Calculated properties

Within r2SCAN+rVV10, orthorhombic Cs2BeHfSe4 in No. 70 is found to have a calculated smallest valence-to-conduction band separation at the same k-point of 2.89 eV and a calculated Eg^SOC of 2.80 eV.
Within r2SCAN+rVV10, monoclinic Cs2KTlCl4 in No. 10 is found to have a calculated smallest valence-to-conduction band separation at the same k-point of 4.34 eV and a calculated Eg^SOC of 3.98 eV.
Au2O(TeO3)2 in Pba2 was studied in hybrid DFT (HSE06), where its calculated smallest valence-to-conduction band separation at the same k-point equals 2.62 eV, its calculated Eg^SOC equals 2.69 eV and its calculated direct band gap with SOC equals 2.69 eV.
Within hybrid DFT (HSE06), KLiPa2S6 in R3 is found to have a calculated smallest valence-to-conduction band separation at the same k-point of 2.53 eV, a calculated Eg^SOC of 2.29 eV and a calculated direct band gap with SOC of 2.29 eV.
Within r2SCAN+rVV10, rhombohedral CsPuSe2 in No. 166 is found to have a calculated smallest valence-to-conduction band separation at the same k-point of 0.81 eV and a calculated Eg^SOC of 0.36 eV.
monoclinic SrLa2RhO6 in No. 14 was studied in hybrid DFT (HSE06), where its calculated smallest valence-to-conduction band separation at the same k-point equals 1.82 eV.
Within hybrid DFT (HSE06), orthorhombic Mg2MnN3 in No. 36 is found to have a calculated smallest valence-to-conduction band separation at the same k-point of 1.85 eV.
cubic ordered K0.875Li0.125Si in No. 205 was studied in hybrid DFT (HSE06), where its calculated smallest valence-to-conduction band separation at the same k-point equals 2.36 eV and its calculated Eg^SOC equals 2.30 eV.
Within hybrid DFT (HSE06), monoclinic Na2ZnPt2O6 in No. 12 is found to have a calculated smallest valence-to-conduction band separation at the same k-point of 3.82 eV, a calculated Eg^SOC of 3.62 eV and a calculated direct band gap with SOC of 3.82 eV.
BaBiVO5 in P-1 was studied in hybrid DFT (HSE06), where its calculated smallest valence-to-conduction band separation at the same k-point equals 4.32 eV, its calculated Eg^SOC equals 4.01 eV and its calculated direct band gap with SOC equals 4.15 eV.
Within hybrid DFT (HSE06), rhombohedral CH3O3PPb in No. 148 is found to have a calculated smallest valence-to-conduction band separation at the same k-point of 5.61 eV, a calculated Eg^SOC of 5.19 eV and a calculated direct band gap with SOC of 5.33 eV.
Within hybrid DFT (HSE06), monoclinic V5Se4S4 in No. 12 is found to have a calculated smallest valence-to-conduction band separation at the same k-point of 0.88 eV.
Within hybrid DFT (HSE06), AgBiOS in Pcca is found to have a calculated smallest valence-to-conduction band separation at the same k-point of 2.41 eV, a calculated Eg^SOC of 1.71 eV and a calculated direct band gap with SOC of 2.17 eV. Experiment gives AgBiOS (tetragonal ZrSiCuAs type, P4/nmm) a band gap of 1.5 eV (powder, diffuse reflectance UV-Vis).
monoclinic CsBaCr3F12 in No. 15 was studied in hybrid DFT (HSE06), where its calculated smallest valence-to-conduction band separation at the same k-point equals 5.05 eV.
Within hybrid DFT (HSE06), tetragonal Na2CdSiS4 in No. 82 is found to have a calculated smallest valence-to-conduction band separation at the same k-point of 4.07 eV and a calculated Eg^SOC of 3.80 eV.
Within hybrid DFT (HSE06), cubic Fr2LiPuI6 in No. 225 is found to have a calculated smallest valence-to-conduction band separation at the same k-point of 2.97 eV.
monoclinic CaErAgTe3 in No. 11 was studied in hybrid DFT (HSE06) (remark: 4f levels left out), where its calculated smallest valence-to-conduction band separation at the same k-point equals 1.28 eV, its calculated Eg^SOC equals 1.01 eV and its calculated direct band gap with SOC equals 1.17 eV.
monoclinic NbVS4 in No. 6 was studied in hybrid DFT (HSE06), where its calculated smallest valence-to-conduction band separation at the same k-point equals 1.04 eV.
rhombohedral KNa2IrBr6 in No. 146 was studied in hybrid DFT (HSE06), where its calculated smallest valence-to-conduction band separation at the same k-point equals 3.36 eV, its calculated Eg^SOC equals 3.20 eV and its calculated direct band gap with SOC equals 3.20 eV.
monoclinic TaOSe in No. 14 was studied in hybrid DFT (HSE06), where its calculated smallest valence-to-conduction band separation at the same k-point equals 0.62 eV, its calculated Eg^SOC equals 0.54 eV and its calculated direct band gap with SOC equals 0.54 eV.
Within hybrid DFT (HSE06), monoclinic RbTl(CO3)2 in No. 15 is found to have a calculated smallest valence-to-conduction band separation at the same k-point of 3.72 eV, a calculated Eg^SOC of 3.32 eV and a calculated direct band gap with SOC of 3.74 eV.
monoclinic PbGa2I2Br2 in No. 12 was studied in hybrid DFT (HSE06), where its calculated smallest valence-to-conduction band separation at the same k-point equals 2.88 eV, its calculated Eg^SOC equals 2.44 eV and its calculated direct band gap with SOC equals 2.50 eV.
Within DFT (r2SCAN), CsRb2Ga3F12 in R-3m is found to have a calculated smallest valence-to-conduction band separation at the same k-point of 6.27 eV.
Within hybrid DFT (HSE06), rhombohedral Ba2Ni(BO3)2 in No. 166 is found to have a calculated smallest valence-to-conduction band separation at the same k-point of 5.26 eV.